Calculated properties

GaLaO3 (Imma), +0.75% [001] uniaxial strain by DFT (PBE) → mean electron effective mass 0.41 electron masses
2H-SiC (P63mc), +0.75% (0001) biaxial strain by r2SCAN meta-GGA → lowest optical phonon at the zone centre (negative if imaginary) 270.1 cm⁻¹
ScTlSe2 (R-3m) by PBE+U → computed band gap 0.38 eV
alpha-AlLi3H6, +1% [0001] uniaxial strain by DFT (PBEsol) → static dielectric constant 9.3
ZrTe2 (P-3m1), +3% (0001) biaxial strain by r2SCAN meta-GGA → density of states within about 0.2 eV of the Fermi level 0.204 states/eV per atom, mean Fermi velocity 4.235 10⁵ m/s
Sn2CaBaO6 (P4/mmm) by r2SCAN meta-GGA (remark: doubtful: it includes the strain energy of another functional's geometry) → formation energy -2.45 eV per atom
ordered W0.5Mo0.5S3 (P4mm) by DFT (PBE) → volume 29.5 Å³ per atom
MoVN2 (P-3m1), under biaxial strain of +3% in the (0001) plane, other dimensions fixed by CHGNet 0.3.0 (machine-learned potential) (remark: without LO-TO splitting) → highest zone-center phonon frequency 382 cm⁻¹
Ge3TiO8 (Cmmm) by GW (G0W0@PBE) → computed band gap 1.19 eV
ZrHfSr2O6 (Fm-3m) by HSE06 hybrid DFT → computed band gap 5.12 eV
FeB-type TiSi (Pnma), +1.5% (001) biaxial strain by r2SCAN meta-GGA → lattice constant a 6.607 Å, lattice constant b 3.689 Å, lattice constant c 4.954 Å, density 4.178 g/cm³, mean distance to the nearest neighbour 2.486 Å, shortest distance from Si to its first shell of neighbours 2.409 Å [measured: TiSi (Pnma): a = 6.55, b = 3.64, c = 4.99 Å (published cell of synthetic TiSi, on the paper's own axes); unstrained TiSi (Pnma): density 4.21 g/cm³ (X-ray)]
ZnScInO4 (R3m), at 12 GPa by DFT-LDA → computed band gap 2.14 eV
Hf2BiKO6 (P4/mmm) by DFT (PBE) → formation energy -2.55 eV per atom
CsCl-type RuSc, at 12 GPa by WC → density of states within about 0.2 eV of the Fermi level 0.787 states/eV per atom, mean Fermi velocity 5.822 10⁵ m/s
Zn2CdMgO4 (Amm2), +0.8% [010] uniaxial strain by PET-OMat-S (machine-learned potential) → volume 14.1 Å³ per atom
SbNb2VO10 (Pm) by LAK → mean electron effective mass 1.32 electron masses
AlGaInP3 (Cm), +0.5% [010] uniaxial strain by PBE0@PBE → computed smallest direct gap 3.091 eV
MoTi3Si3Ge (Pm), -2% (001) biaxial strain by DFT (PBEsol) → longest distance from Ti to its first shell of neighbours 2.965 Å, strain normal to the (001) plane 2.166 %
NiPtCoFe (Pmmm) by EAM (force field) (remark: without LO-TO splitting) → highest zone-center phonon frequency 278 cm⁻¹
NbW2MoSi8 (Cmmm), -3% biaxial strain in the (100) plane by r2SCAN meta-GGA → longest distance from Si to its first shell of neighbours 2.636 Å, strain normal to the (100) plane 1.016 %
Zr2CN (R-3m), -0.5% (0001) biaxial strain by LAK → density of states within about 0.2 eV of the Fermi level 0.232 states/eV per atom, mean Fermi velocity 8.771 10⁵ m/s
wurtzite AlAs by PET-OMat-S (machine-learned potential) → volume 23.6 Å³ per atom [measured: AlAs (F-43m): volume 22.67 Å³/atom (diffraction)]
CsCl-type AlNi, -2% [111] uniaxial strain by PET-OMAD-S (machine-learned potential) (remark: without LO-TO splitting) → highest zone-center phonon frequency 329 cm⁻¹
GaP by PBE+D3 → hole mass (harmonic mean over directions) 0.206 m_e [measured: hole mass 0.6 m_e (single value)]
ordered Si0.75Ge0.25 (P-4m2) by HSE03 → computed band gap 0.82 eV
KCuWCl6 (F-43m) by WC → density of states within about 0.2 eV of the Fermi level 0.753 states/eV per atom
AlRu2Mo (Fm-3m), cell parameters taken from MoCo2Al by PW91 → computed band gap 0.00 eV
TiZrBa2O6 (P4/mmm), uniaxially strained by -3% along [110], zero transverse strain by DFT (PBEsol) → energy relative to the unstrained cell 13.93 meV/atom, uniaxial stress, positive in tension -11.35 GPa
Cd2AsCl (P3m1) by DFT (PBE) (remark: without LO-TO splitting) → highest zone-center phonon frequency 198 cm⁻¹
MgPt (P213), -0.5% biaxial strain in the (001) plane by WC → density of states within about 0.2 eV of the Fermi level 0.406 states/eV per atom
ordered PbS0.25Se0.75 (I4/mmm) by r2SCAN meta-GGA (remark: doubtful: the cells may differ in a second way, such as a distortion that only some of them made, so their differences needn't come from the stated change) → volume 28.6 Å³ per atom
HfAl2PbO6 (P4/mmm) by MACE-MPA-0 (machine-learned potential) → volume 10.5 Å³ per atom